chalcopyrite CuInSe2 (I-42d), +2.4% biaxial strain in the (100) plane by PET-OMat-S (machine-learned potential) → cell volume per atom 26 Å3/atom; vs measured: unstrained CuInSe2 (I-42d): volume = 24.24 Å³/atom (diffraction)
MgAlLuO₄ (I4mm) by DFT (LDA) → cell volume per atom 10 Å3/atom
lutetium niobate (LuNbO₄) (P-4m2), P = 5 GPa by DFT (r2SCAN) → cell volume per atom 11 Å3/atom
V2Se5 (Pbam) by DFT (PBEsol) → cell volume per atom 23 Å3/atom
Sn3SeTe2 (P-3m1), at 1 GPa by DFT (r2SCAN) → cell volume per atom 30 Å3/atom
ordered Sn₀.₇₅Ge₀.₂₅O₂ (Immm), (100) in-plane biaxial strain of +1.5% by DFT (PBEsol) → cell volume per atom 12 Å3/atom
GaAl₂N₃ (P6₃mc) by DFT (PBEsol) → cell volume per atom 11 Å3/atom
rhombohedral bismuth(III) selenide by r2SCAN+rVV10 → cell volume per atom 29 Å3/atom; vs measured: volume = 28.38 Å³/atom (diffraction)
ferric oxychloride (FeOCl) (P2/c), ε_[100] = +0.5%, uniaxial by rev-vdW-DF2 → cell volume per atom 16 Å3/atom; vs measured: unstrained FeOCl (Pmmn): volume = 16.47 Å³/atom (diffraction)
LiFeP (P4/nmm), ε_[001] = +3%, uniaxial by DFT (LDA) → cell volume per atom 13 Å3/atom
α-quartz silicon dioxide (P3₂21) by PBE+D3(BJ) → cell volume per atom 12 Å3/atom; vs measured: volume = 12.54 Å³/atom (diffraction)
InGa2BP4 (P3m1) by DFT (r2SCAN) → cell volume per atom 19 Å3/atom
GaTaAs₂Br₂ (Pm), P = 1.5 GPa by PBE+D3(BJ) → cell volume per atom 22 Å3/atom
Ca₃Pb (Pm-3m), ε_[001] = +0.8%, uniaxial by DFT (PBEsol) → cell volume per atom 31 Å3/atom
MoCrC₂ (P-3m1) by DFT (LDA) → cell volume per atom 9 Å3/atom
zinc-blende boron antimonide by DFT (PBEsol) → cell volume per atom 18 Å3/atom
Ga₃PSb₂ (Imm2) by DFT (PBEsol) → cell volume per atom 25 Å3/atom
KV4O8 (Cm) by PBE+U → cell volume per atom 12 Å3/atom; vs measured: KV4O8 (I4/m): volume = 11.13 Å³/atom (diffraction)
rock-salt scandium mononitride (Fm-3m) by PW91 → cell volume per atom 11 Å3/atom; vs measured: volume = 11.39 Å³/atom (diffraction)
Ba2TiSnO6 (Fm-3m), at 9 GPa by r2SCAN+rVV10 → cell volume per atom 13 Å3/atom
Sn3Si7C2 (P3m1), at 6 GPa by PET-OMAD-S (machine-learned potential) → cell volume per atom 19 Å3/atom
ordered Cd₀.₄Zn₀.₆O (R3m) by MACE-MPA-0 (machine-learned potential) → cell volume per atom 14 Å3/atom
LaYAl₂O₆ (I-42m), ε_[001] = -1%, uniaxial by SevenNet-l3i5 (machine-learned potential) → cell volume per atom 11 Å3/atom
In4Te2SeS (Cm) by PET-OMAD-S (machine-learned potential) → cell volume per atom 28 Å3/atom